Calculated properties

We ran PBEsol on Li4BaSb2 [R-3m] and found that its softest optical mode frequency at q = 0 (negative if unstable) is 61.54 cm^-1. We ran HSE06 on BaTiNb2O8 [P-3m1] and found that its computed band gap is 4.5 eV. When MgPtIn [I4mm] is calculated with r2SCAN, the lattice parameter a is 3.477 Å, the cell length c is 8.875 Å, the D_calc is 10.35 g/cm³ and the mean distance to the closest neighbouring atom is 2.795 Å. When Bi4Se3 [R-3m] is calculated with PBEsol, the shear modulus (VRH average) is 20.88 GPa, the Hill Young's modulus E_H is 53.82 GPa, the elastic tensor component C11 is 79.87 GPa, the elastic tensor component C12 is 31.50 GPa, the elastic tensor component C13 is 31.02 GPa and the elastic tensor component C33 is 47.88 GPa. When Cs2LiAuF6 [I4/mmm] (+4.5% shear strain between [110] and [001]) is calculated with r²SCAN+D3(BJ), the computed band gap is 2.2 eV. We ran Vashishta (force field) on wurtzite InP [P63mc] (+0.75% uniaxial strain along [1-100]) and found that its atomic volume is 26 Å³ per atom. In experiments on unstrained InP (F-43m), the volume is 25.03 Å³/atom (diffraction). We ran PBEsol on ordered Sc0.75Ga0.25N [Cmmm] (-1% biaxial strain in the (010) plane) and found that its atomic volume is 11 Å³ per atom. We ran r2SCAN on Gd2AsO2 [I4/mmm] and found that its softest optical mode frequency at q = 0 (negative if unstable) is 68.57 cm^-1. We ran PBEsol on V2CuS4 [Imm2] (at 10 GPa) and found that its softest optical mode frequency at q = 0 (negative if unstable) is -36.96 cm^-1. When ordered Ba1.5Sr0.5SnTe3 [Cm] is calculated with PBEsol, the E_form is -1.2 eV/atom. We ran PBEsol on alpha-zinc pyrovanadate [C2/c] (-1.5% uniaxial strain along [001], other dimensions held) and found that its ε_s is 10. Measurements on unstrained Zn2V2O7 (C2/c) find a static permittivity of 9.67 (polycrystal, microwave dielectric measurement). We ran HSE06+BSE on MgGeO3 [P21/m] and found that its binding energy of the lowest Q = 0 exciton is 0.836 eV, its first bright exciton energy E_X is 4.196 eV and its real part of the complex refractive index at 589 nm with excitonic effects is 1.798. When MgGeO3 (phase not stated) is measured, the refractive index is 1.759 (at 589 nm, greatest principal value). We ran r2SCAN on Ta2SbAsO10 [P-4] (remark: doubtful: two programs disagree under PBEsol) and found that its ε_s is 19. When ordered Sn0.5Ge2.5N4 [F-43m] (+1.6% biaxial strain in the (001) plane, other dimensions held) is calculated with r2SCAN, the mean distance to the closest neighbouring atom is 1.977 Å, the minimum distance from Sn to its nearest neighbors is 2.042 Å and the longest center-to-vertex distance in the Sn coordination polyhedron is 2.042 Å. When AgGa3As2Se2 [P-4m2] is calculated with r2SCAN, the θ_D from the mean sound velocity is 262.7 K. We ran PBEsol on B2NP [P3m1] (+3% biaxial strain in the (10-10) plane, other dimensions held) and found that its energy difference ΔE with respect to the unstrained lattice is 27.94 meV atom⁻¹ and its average of the two in-plane principal stresses (tension taken as positive) is 16.24 GPa. We ran rVV10 on phosphorus (P) [R-3m] (at 2 GPa) and found that its softest optical mode frequency at q = 0 (negative if unstable) is 42.02 cm^-1. We ran LDA on NaS2F2 [C2/m] and found that its atomic volume is 15 Å³ per atom. We ran HISS+SOC on ordered Hg0.25Zn0.75Se0.25Te0.75 [Pmm2] and found that its computed smallest valence-to-conduction band gap at the same k-point is 1.408 eV, its harmonic average of the effective mass of holes over crystal directions is 0.205 m₀, its shear modulus (VRH average) is 24.82 GPa, its Hill Young's modulus E_H is 64.35 GPa, its Poisson's ratio (Voigt–Reuss–Hill average) is 0.296 and its polycrystalline P-wave velocity is 3.687 km s⁻¹. When TiRh5 [Cmmm] is calculated with r²SCAN+SOC, the E_form is -0.4 eV/atom. When YPd2AlGa2 [P-3m1] is calculated with PBEsol, the atomic volume is 17 Å³ per atom. When AgYZn4 [P6/mmm] is calculated with MACE-MPA-0 (machine-learned potential), the shear modulus (VRH average) is 30.76 GPa, the Hill Young's modulus E_H is 79.88 GPa, the elastic tensor component C11 is 134.2 GPa, the elastic tensor component C12 is 48.56 GPa, the elastic tensor component C13 is 41.05 GPa and the elastic tensor component C33 is 83.10 GPa. When HfCu3Se2S2 [Cmm2] is calculated with PBEsol, the E_form is -0.6 eV/atom. We ran HISS+SOC on NaCu2VSe4 [P-42m] and found that its bulk modulus is 19 GPa.